Computed values

DFT (PBE) predicts that ordered Ba0.75Ca0.25 in Fm-3m, #225 has a density of states within about 0.2 eV of the Fermi level of 1.651 states/eV per atom and an energy relative to the P63/mmc structure of -4.26 meV/atom.
DFT (PBEsol) predicts that ordered Ge1.5Si1.5N4 in Pm, #6 has a calculated smallest direct gap of 3.108 eV.
PET-OMAD-S (machine-learned potential) gives ZrTi4Nb3N8 in R3m, #160 (uniaxial strain ε = +3% along [0001]) a volume of 10.2 Å³/atom.
DFT (PBEsol) predicts that Au2In6Sn in P-3m1 (+2.4% biaxial strain in the (0001) plane, other dimensions held) has a calculated band gap of 0.00 eV.
DFT (PBE) predicts that MoP in P-6m2 (-2.25% biaxial strain in the (0001) plane) (remark: without LO-TO splitting) has a top optical phonon of 414 cm-1. Measurements on unstrained MoP (P-6m2) find a highest zone-centre phonon of 409 cm⁻¹ (single crystal, Raman at room temperature).
DFT (PBEsol) gives CeOS in F-43m a hole mass (harmonic mean over directions) of 1.235 m_e.
DFT (PBEsol) gives W5MoN6 in P-6m2, #187 (+1.5% isotropic strain within the (0001) plane) a density of states within about 0.4 eV of the Fermi level of 0.557 states/eV per atom.
optB88-vdW predicts that ordered W0.5Mo0.5S2 in P-6m2, #187 has a shear modulus (Hill average) of 37.90 GPa, a Young's modulus (Hill average) of 93.48 GPa, an elastic constant C11 of 225.9 GPa, an elastic constant C12 of 56.96 GPa and an elastic constant C13 of 11.69 GPa.
DFT (PBEsol) gives Ga6SbBi5 in Cm, #8 a shortest distance from Bi to its first shell of neighbours of 2.728 Å and a longest distance from Bi to its first shell of neighbours of 2.745 Å.
DFT-LDA predicts that In2GaAlO6 in Cm has a calculated band gap of 1.86 eV.
RPBE gives RbPbI3 in Pnma (remark: doubtful) a hole mass (harmonic mean over directions) of 0.867 m_e.
GLLB-SC gives ordered Mg0.75Cd0.25Se in P-43m, #215 a calculated band gap of 3.64 eV.
EAM (force field) predicts that purple plague (AuAl2) in Fm-3m (at 10 GPa) has a volume of 17.6 Å³/atom. Experiment gives AuAl2 (Fm-3m) at ambient pressure a volume of 18.00 Å³/atom (diffraction).
DFT-LDA predicts that Mn2Ge2Se3Te in Pm, #6 (uniaxial strain ε = -0.8% along [100]) has a density of states within about 0.2 eV of the Fermi level of 0.350 states/eV per atom, a spin polarisation near the Fermi level of -10.66 % and a largest spin moment on one atom of 4.102 μB.
DFT (PBE) gives Ba2CrMnO6 in P-3m1, #164 (+1% isotropic strain within the (0001) plane) a net moment of 0.37 μB/atom.
PBE+D3(BJ) gives KHgSb in P63/mmc, #194 (remark: doubtful: it relaxed to a cell whose proportions differ from the given one's by over 8%) an elastic constant C44 of 18.00 GPa, a Poisson's ratio (Hill average) of 0.226, a longitudinal speed of sound in a polycrystal of 2.977 km/s, a transverse speed of sound in a polycrystal of 1.772 km/s and an elastic Debye temperature of 185.1 K.
WC predicts that a 2D form of zirconium disulphide (ZrS2) (uniaxially strained by +1.5% along a shortest lattice vector) (remark: without LO-TO splitting) has a top optical phonon of 337 cm-1.
DFT (PBE) gives LiCaInF6 in P-31c (remark: without LO-TO splitting) a top optical phonon of 499 cm-1.
DFT (PBEsol) predicts that ZnGeSi2N4 in I-4 (at 1.5 GPa) has a change in volume of -0.835 %.
DFT (PBEsol) gives SnSi4Ge5 in Cm (+2.4% uniaxial strain along [001]) a longest distance from Ge to its first shell of neighbours of 2.660 Å and a mean transverse strain of -0.389 %.
optB88-vdW predicts that HfTiVN3 in I4mm, #107 (+0.5% isotropic strain within the (001) plane) has a calculated band gap of 0.00 eV.
DFT-LDA predicts that V5B2Si T2 phase (+2% isotropic strain within the (001) plane) has a calculated band gap of 0.00 eV.
PET-OMAD-S (machine-learned potential) gives PtTe in P63/mmc, #194 (remark: doubtful: it includes the strain energy of another functional's geometry) an energy of formation of -0.17 eV/atom.
DFT (PBE) predicts that Au2Ni3Sn2 in Cm, #8 has an energy of formation of -0.10 eV/atom.
MACE-MPA-0 (machine-learned potential) gives BaLaCo2O6 in P4/mmm, #123 a volume of 12.3 Å³/atom.
DFT (PBE) gives NaTiNBr in R3m, #160 a net moment of 0.25 μB/atom.
PET-OMAD-S (machine-learned potential) predicts that cubic silicon diphosphide has a volume of 15.3 Å³/atom. Measurements on SiP2 (Pa-3) find a volume of 15.36 Å³/atom (diffraction).
DFT (r2SCAN) gives copper(I) tetrathiophosphate (Cu3PS4) in Pm, #6 (+0.8% isotropic strain within the (001) plane) a density of states within about 0.2 eV of the Fermi level of 0.395 states/eV per atom, an energy relative to the unstrained cell of 0.973 meV/atom and a mean in-plane stress, positive in tension of 1.236 GPa.
TASK gives Sc2GaN3 in P-3m1, #164 (uniaxial strain ε = -0.8% along [11-20]) a calculated smallest direct gap of 2.805 eV.
MACE-MPA-0 (machine-learned potential) predicts that ordered Sn0.2Ge0.8Se in Cm, #8 has an energy of formation of -0.26 eV/atom.
PBE+D3(BJ) predicts that ordered TiS0.5Se1.5 in P3m1, #156 has a bulk modulus of 43 GPa.
DFT (r2SCAN) predicts that Na2FeC2O6 in R-3 has a largest spin moment on one atom of 3.660 μB.